DFT results

| Compound | Space group | System | Functional | Remark | Calculated band-gap energy [eV] | measured |
|---|---|---|---|---|---|---|
| ordered In₀.₅Al₀.₅As₀.₅Sb₀.₅(112̄0) surface | No. 160 | 5.8 Å thin film | DFT (PBEsol) | doubtful: the cell's symmetry or starting geometry may have kept it from a lower structure | 0.00 | - |
| GaP(110) surface | - | 11.6 Å thin film | HSE06@PBE | - | 1.78 | bulk GaP (F-43m): band gap 2.24 eV (300 K) |
| TaHf₂S₅Se | No. 8 | 2D form, 2 ML | r2SCAN meta-GGA | - | 0.00 | - |
| wurtzite AlP | P63mc | (10-10) surface, 10.0 Å film | DFT-LDA | - | 1.71 | bulk AlP (F-43m): band gap 2.43 eV |
| CdMg₂O₃ | No. 139 | - | PBE0@PBE | - | 3.36 | - |
| SiGe | Ama2 | (100) surface, 5.9 Å film, hydrogen-capped | PBE0@PBE | - | 2.76 | Si0.5Ge0.5 (alloy, amorphous): optical gap 1.45 eV (film, hydrogenated a-Si,Ge:H, about 50 at.% Ge, glow discharge, Tauc plot) |
| orthorhombic Sb₂Se₃ | - | 2D form, 2 ML | PBE0@PBE | - | 1.86 | bulk Sb2Se3 (orthorhombic, Pnma): band gap 1.2 eV (0 K, approximate) |
| PdSeS | No. 14 | - | r2SCAN meta-GGA | doubtful: the gap is so narrow that the bands may be crossed or inverted | 0.12 | PdSeS (PdS2 type): band gap 0.65 eV |
| LiF | Fm-3m | (110) surface, 9.9 Å film | HSE06@PBE | - | 8.07 | bulk LiF (Fm-3m): band gap 13.6 eV (direct) |
| hexagonal-diamond Ge(0001) surface | No. 194 | slab thickness 13.2 Å, H-passivated | r2SCAN meta-GGA | - | 0.38 | - |
| SiGeCOS | Cc | - | r2SCAN0 | - | 4.35 | - |
| PtSnS₄ | No. 12 | 2D form, 2 ML | vdW-DF | - | 1.06 | - |
| ordered Cs₀.₅Rb₀.₅SrCl₃ | No. 38 | - | HSE06 hybrid DFT | - | 6.54 | - |
| ordered InAs₀.₅Sb₀.₅(112̄0) surface | No. 156 | 4.5 Å thin film | DFT-LDA | - | 1.49 | InAs0.5Sb0.5 (alloy, zinc blende, F-43m): band gap 0.11 eV (film, 5 K, magneto-infrared transmission) |
| monoclinic InSe | - | - | HSE06@PBE | - | 1.64 | InSe (phase not stated): band gap 1.3 eV (298 K, direct, bulk) |
| Zn₂PdPt(001) surface | No. 63 | 6.1 Å thin film | LDA+SOC | - | 0.00 | - |
| Pt2AgZn | P4/mmm | - | DFT (PBE) | - | 0.00 | - |
| BaH₂(100) surface | No. 62 | 9.9 Å thin film | r2SCAN meta-GGA | - | 3.21 | - |
| CdCl2-type CoCl2 | R-3m | sheet, 1 layer | MS2 | - | 1.78 | CoCl2 (R-3m): band gap 3.9 eV (film, 1 layer, scanning tunnelling spectroscopy at low temperature) |
| Cr3S4-type Co₃Se₄(001) surface | - | 10.6 Å thin film | DFT (PBEsol) | - | 0.00 | - |
| CaMgS2 | R-3m | - | HSEsol | - | 3.77 | - |
| ordered Mo₀.₅W₀.₅O₃ | No. 123 | - | PBEsol0 | - | 1.82 | - |
| GaAl₂P₂As(010) surface | No. 44 | 11.7 Å thin film | DFT (PBEsol) | - | 0.96 | - |
| FeCo2Pd2 | C2/m | - | DFT (PBEsol) | - | 0.00 | - |
| ordered Sn₀.₅Ge₀.₅SSe | No. 6 | 2D form, number of layers: 1 | vdW-DF-cx | - | 0.38 | - |
| ordered Ga₀.₈Al₀.₂Sb(112̄0) surface | No. 160 | 4.3 Å thin film | PBE+D3 | - | 1.14 | Ga0.8Al0.2Sb (alloy, F-43m): band gap 0.94 eV (300 K, cast ingot, p-type 8.6e17 to 2.8e18 cm-3, optical) |
| vacancy-ordered double perovskite Cs2SnBr6 | Fm-3m | - | HSE06@PBE | - | 2.36 | - |
| VScGe₄ | No. 22 | - | DFT-LDA | - | 0.00 | - |
| alpha-Ga₂O₃ | No. 167 | - | r2SCAN meta-GGA | - | 3.74 | band gap 5.1 eV (α, corundum) |
| W₂InCuO₈ | No. 15 | - | DFT-LDA | - | 0.73 | - |
| TiBr3 | R-3 | sheet, 2 layers | r2SCAN meta-GGA | - | 0.00 | - |
| AlCuCo(110) surface | No. 216 | 9.7 Å thin film | DFT (PBEsol) | - | 0.00 | - |